Simulation summary

r2SCAN+rVV10 run on NeWI3 (P-6) finished: E_form = -0.05 eV/atom
r2SCAN run on Cu8PbSn (Cmcm) finished: net magnetization = 0.00 Bohr magnetons per atom
r2SCAN+rVV10 run on LiBaP (P-6m2) finished: theoretical density = 3.86 g/cm³, decomposition energy (negative if stable) = 39 meV/atom, E_coh = 3.54 eV/atom
r2SCAN+U+rVV10 run on Ca2Fe2O5 (dicalcium ferrite) (Pmc21) finished: site magnetic moment (max.) = 3.83 μ_B, saturation magnetisation μ_0M_s = 0.00 T, FM stabilisation energy against the most favourable competing order = -226.8 meV per magnetic atom [lab value: Ca2Fe2O5 (Pnma): ordered moment = 4.5 μB (for Fe, 4.2 K)]
r2SCAN run on PbPdF4 (I4/mcm) finished: net magnetization = 0.00 Bohr magnetons per atom
r2SCAN run on CaYRh2O6 (Amm2) finished: net magnetization = 0.00 Bohr magnetons per atom
PET-MAD corrected by r2SCAN, by classical dynamics run on VBO4 (R-3), temperature: 800 finished: mean coefficient of linear thermal expansion between 300 and 800 K = -4.1 ppm/°C
r2SCAN+rVV10 run on VS2Br2 (C2/m) finished: theoretical density = 3.93 g/cm³, decomposition energy (negative if stable) = 27 meV/atom, E_coh = 3.63 eV/atom
r2SCAN+U run on Sr2VSb3O12 (P2), no spin finished: E_form = -2.27 eV/atom
r2SCAN+rVV10 run on HgAu2SnTe4 (Pc) finished: theoretical density = 7.76 g/cm³, decomposition energy (negative if stable) = 89 meV/atom, E_coh = 2.79 eV/atom
r2SCAN run on LuRuO4 (C2/c) finished: theoretical density = 8.26 g/cm³, decomposition energy (negative if stable) = 136 meV/atom, E_coh = 5.80 eV/atom
r2SCAN+rVV10 run on Ba3InB9O18 (P63/m) finished: net magnetization = 0.00 Bohr magnetons per atom
r2SCAN+rVV10 run on PdPt2S6 (P-31m) finished: interlayer slip barrier per unit area = 4.23 meV/Å^2, sliding energy barrier (higher value if there are two interlayer gaps) = 4.23 meV/Å^2
r2SCAN+U run on Cs2LiFeF6 (P-3m1) finished: average volume per atom = 17.2 Å^3/atom
r2SCAN+rVV10 run on K2CuBr2Cl2 (Cmmm) finished: site magnetic moment (max.) = 0.51 μ_B, saturation magnetisation μ_0M_s = 0.00 T, FM stabilisation energy against the most favourable competing order = -17 meV per magnetic atom
PBE run on TlF (Cmcm) finished: average volume per atom = 31.8 Å^3/atom [lab value: TlF (Pma2): volume = 21.63 Å³/atom (diffraction)]
r2SCAN run on CaPt2O4 (P42/mmc) finished: density of states at the Fermi energy = 0.645 per eV per atom
r2SCAN run on CaTh6Pt3 (P63mc), no spin finished: theoretical density = 11.63 g/cm³, E_coh = 6.20 eV/atom, density of states at the Fermi energy = 1.074 per eV per atom
a fit to the RPA's screening (on r2SCAN's bands) run on Na2O2 (disodium peroxide) (P-62m) finished: range-separation parameter μ = 1.36 Å⁻¹
r2SCAN run on AgCrS2 (silver chromium disulfide) (R3m) finished: theoretical density = 5.08 g/cm³, decomposition energy (negative if stable) = 13 meV/atom, E_coh = 3.80 eV/atom
r2SCAN run on LiMo2SbO8 (C2/c) finished: E_form = -2.02 eV/atom
PBE run on LaCeOs4B4 (F222) finished: average volume per atom = 15.2 Å^3/atom
HSE06 run on Ba2SiSe4 (P21/m) finished: calculated minimum direct energy gap = 3.26 eV
r2SCAN run on Mn2Pd4GaSb (R-3m) finished: site magnetic moment (max.) = 4.13 μ_B, saturation magnetisation μ_0M_s = 0.83 T, magnitude of the spin polarisation P at the Fermi energy = 20 %, FM stabilisation energy against the most favourable competing order = 34 meV per magnetic atom
r2SCAN+U run on double perovskite Sr2NiReO6 (remark: the magnetic order is undecided) finished: site magnetic moment (max.) = 1.73 μ_B, saturation magnetisation μ_0M_s = 0.29 T, magnitude of the spin polarisation P at the Fermi energy = 100 %, FM stabilisation energy against the most favourable competing order = 1 meV per magnetic atom
r2SCAN run on TaCo3BeB (P6/mmm) finished: theoretical density = 10.36 g/cm³, decomposition energy (negative if stable) = 136 meV/atom, E_coh = 5.58 eV/atom, density of states at the Fermi energy = 0.52 per eV per atom
PBE0 run on α-lithium gallium oxide finished: calculated band-gap energy = 6.68 eV [lab value: LiGaO2 (Pna21): band gap = 5.2 eV]
r2SCAN run on Zr5Os3O (P63/mcm) finished: E_form = -0.95 eV/atom
r2SCAN run on GdVRu4Si3 (P4/nmm) finished: site magnetic moment (max.) = 7.06 μ_B, saturation magnetisation μ_0M_s = 0.00 T, magnitude of the spin polarisation P at the Fermi energy = 0.0 %, FM stabilisation energy against the most favourable competing order = -1 meV per magnetic atom
r2SCAN run on MnFeNi2 (P4/mmm) (remark: the crystal is unstable) finished: energy released on F2 uptake = 8.53 eV per molecule
HSE06 run on Tl3TaS4 (I-43m) finished: average volume per atom = 29.7 Å^3/atom [lab value: volume = 28.20 Å³/atom (diffraction)]
r2SCAN+rVV10 run on In2SnBr6 (R3) finished: net magnetization = 0.00 Bohr magnetons per atom